| Compound | Space group | Case | Functional | Remark | Result | lab value |
|---|---|---|---|---|---|---|
| Si5CGe4 | R3m | (11-20) surface, 3.8 Å film | PBEsol | - | E_vac − E_CBM 4.50 eV | - |
| bcc elemental iron (1 1 1) | Im3̄m, #229 | 8.9 Å film | EAM (force field) | - | γ_surf 2.65 J/m² | Fe (Im-3m): mean surface energy = 1.95 J/m² (in ultra high vacuum or helium) |
| ScInGe2Sb2Te8 | R3m | - | r²SCAN+rVV10 | doubtful: it includes the strain energy of another functional's geometry | ΔEf -0.36 eV atom⁻¹ | - |
| Ti₃Cr₃S | Cm, #8 | - | LDA | - | ΔEf -0.21 eV atom⁻¹ | - |
| TaMoSe₃Te | P3m1, #156 | nitrogen on the selenium site (site 1 of 3), 1 in 12 | rev-vdW-DF2 | - | electronic DOS in a window of about ±0.4 eV centered on the Fermi energy 0.372 states/eV per atom | - |
| MnZnO₃ | R32, #155 | lanthanum on the manganese site, 1 in 8 | HSE06 | - | net μ_spin per cell 4 μ_B; highest spin magnetic moment among all atomic sites 2.549 μ_B | - |
| Ta₃Se₄S₂ | - | two-dimensional (2D) nanosheet | PBE | - | electronic DOS in a window of about ±0.4 eV centered on the Fermi energy 0.453 states/eV per atom | - |
| L21 MgNi₂Sn (1 1 0) | - | 6.6 Å film | PBE | - | electronic DOS in a window of about ±0.2 eV centered on the Fermi energy 0.624 states/eV per atom | - |
| titanium(IV) selenide | - | two-dimensional (2D) nanosheet | r2SCAN | - | work function 5.45 eV | - |
| WC-type tungsten mononitride (112̄0) | - | 14.3 Å film | PBE | - | γ_surf 1.66 J/m² | - |
| CaBe2As2 | P-3m1 | - | r2SCAN | - | cell parameter a 3.879 angstrom; unit cell dimension c 6.799 angstrom; calculated density 3.898 g/cm^3; average nearest-neighbor distance ⟨dNN⟩ 2.452 angstrom; shortest nearest-neighbor distance 2.329 angstrom | a = 3.876 Å (Guinier powder X-ray diffraction) |
| AuCu₃Sn₄ | C2, #5 | neutral copper-site vacancy (site 2 of 3), 32-atom cell, from the pure elements | r2SCAN | doubtful: it includes the strain energy of another functional's geometry | ΔEf 0.29 eV | - |
| Sc₅Ta₅Ge₆ | Pm, #6 | bismuth on the germanium site (site 3 of 6), 8.33% Bi | PBE | - | electronic DOS in a window of about ±0.4 eV centered on the Fermi energy 0.620 states/eV per atom | - |
| CaGa₂P₂ (112̄0) | P6₃/mmc, #194 | 7.7 Å film | PBE+D3 | - | E_vac − E_CBM 3.56 eV | - |
| quartz-type germanium oxide (0001) | - | 9.5 Å film | WC | doubtful: it includes the strain energy of another functional's geometry | γ_surf 0.63 J/m² | - |
| HfTi5N6 | P-1 | C substituting for N (next to 2 Hf and 4 Ti), 1 in 12 | RPBE | - | electronic DOS in a window of about ±0.4 eV centered on the Fermi energy 0.393 states/eV per atom | - |
| Ti2TaNbCo12 | I4/mmm | - | PBEsol | - | calculated density 9.955 g/cm^3; average nearest-neighbor distance ⟨dNN⟩ 2.496 angstrom; cell parameter a 5.031 angstrom; unit cell dimension c 14.19 angstrom; mean nearest-neighbour (NN) distance of tantalum for a coordination number of 12 2.528 angstrom; mean nearest-neighbour (NN) distance of niobium for a coordination number of 12 2.527 angstrom | - |
| Mo₆RuNi | Pm3̄, #200 | platinum on the nickel site, 1 in 4 | PBEsol | - | electronic DOS in a window of about ±0.4 eV centered on the Fermi energy 1.093 states/eV per atom | - |
| Ruddlesden–Popper Ba₃Zr₂O₇ | - | neutral barium-site vacancy (9-fold site), 24-atom cell | LDA | - | net μ_spin per cell 2 μ_B; highest spin magnetic moment among all atomic sites 0.314 μ_B | - |
| ordered Ga₁.₅Al₀.₅O₃ | R3, #146 | germanium on the gallium site (site 1 of 3), 1 in 12 | PBE | - | energy of substitution 2.54 eV | - |
| theta-Al2O3 | C2/m | (100) surface, 17.4 Å film | HSE06 | - | E_vac − E_VBM 8.13 eV | - |
| LiPt | - | (11-20) film, about 8 Å thick | PBEsol | - | electronic DOS in a window of about ±0.2 eV centered on the Fermi energy 0.536 states/eV per atom | - |
| boron nitride | Fmm2, #42 | two-dimensional (2D) nanosheet, 3 layers | GLLB-SC | - | calculated minimum direct energy gap 7.049 eV | BN (hexagonal (h-BN), P63/mmc): smallest direct gap = 6.45 eV (film, doped, 300 K, photocurrent excitation spectroscopy) |
| ordered Al₀.₅In₀.₂₅Ga₀.₂₅As₀.₅Sb₀.₅ | Pmm2, #25 | - | PBEsol | - | calculated density 4.837 g/cm^3; average nearest-neighbor distance ⟨dNN⟩ 2.550 angstrom; cell parameter a 4.261 angstrom; b-axis lattice constant 8.499 angstrom; unit cell dimension c 5.990 angstrom; mean nearest-neighbour (NN) distance of indium for a coordination number of 4 2.702 angstrom | - |